Simulation summary

r2SCAN+rVV10 gives Cs2PaF7 in Pmmn a theoretical bandgap energy of 5.03 eV.
DFT-HSE06 gives orthorhombic CsAgCl$_2$ a theoretical bandgap energy of 3.82 eV. Experimentally, CsAgCl2 (Cmcm) has a band gap of 4.17 eV (powder, UV-vis absorption).
DD-r2SCANH with spin-orbit coupling predicts that mercuric sulfate in C2/c has a theoretical bandgap energy of 5.73 eV. Experimentally, HgSO4 (Pmn21) has a band gap of 4.13 eV (298 K, UV-Vis-NIR transmittance).
DFT-HSE06 gives Li$_8$Sb$_2$O$_8$(O$_2$) in Pc a theoretical bandgap energy of 3.79 eV.